{"formula": "GeSi3O8", "sg": "P312", "case": "P312 order with 38% unlike pairs", "xc": "PBE0@PBE", "calculated band gap [eV]": 7.1}
{"formula": "Zn₃Sn₅S₇Se", "sg": "P3m1", "xc": "PBE", "calculated band gap [eV]": 0.2}
{"formula": "ordered In₀.₂₅Ga₀.₁₂₅Al₀.₆₂₅N", "sg": "P3m1", "case": "+1.6% biaxial strain in the (0001) plane", "xc": "HSE06@PBE", "calculated band gap [eV]": 2.1}
{"formula": "NbFeSb", "sg": "F-43m", "xc": "PBE", "calculated band gap [eV]": 0.5, "experimental value": "band gap 0.41 eV (room-temperature FTIR reflectance)"}